Computed values

trigonal AlGa3P2As2 [P3m1, No. 156], pressure: 4 GPa by DFT (PBEsol) => cell volume per atom 20.4 Å^3/atom
rhombohedral Al4Ga2Sb5As [R3, No. 146] by HSE06 hybrid DFT => cell volume per atom 28.0 Å^3/atom
monoclinic Sn2Zn2Se3Te [C2, No. 5] by DFT (PBEsol) => cell volume per atom 25.7 Å^3/atom
hexagonal Hf4ZnC2P [P-6m2, No. 187] by HSE06 hybrid DFT => cell volume per atom 15.9 Å^3/atom
cubic hafnium(IV) nitride, -3% uniaxial strain parallel to [110] by r2SCAN meta-GGA => cell volume per atom 10.7 Å^3/atom [experiment: unstrained Hf3N4 (I-43d): volume = 10.75 Å³/atom (diffraction)]
CuIn3As2S2 [P-4m2] by DFT (PBEsol) => cell volume per atom 24.3 Å^3/atom
rhombohedral In3Al2P4Sb [R3m, No. 160] by GFN1-xTB (tight binding) => cell volume per atom 25.5 Å^3/atom
zinc gallate spinel by GFN1-xTB (tight binding) => cell volume per atom 11.7 Å^3/atom